Computed values

formula	space group	system	functional	result	experiment
Ag3PS4	Pmn21	Bi substituting for S (site 2 of 3), 1 in 16	TASK	calculated widest gap near the Fermi level 1.068 eV; calculated gap between filled and empty levels 0.000 eV	undoped Ag3PS4 (Pmn21): band gap = 2.43 eV (powder, diffuse reflectance)
AlGa2CrO6	#146	-	PBEsol+DMFT	largest lasting moment of a d shell in the paramagnet 2.941 μB; largest instantaneous moment of a d shell 3.071 μB	-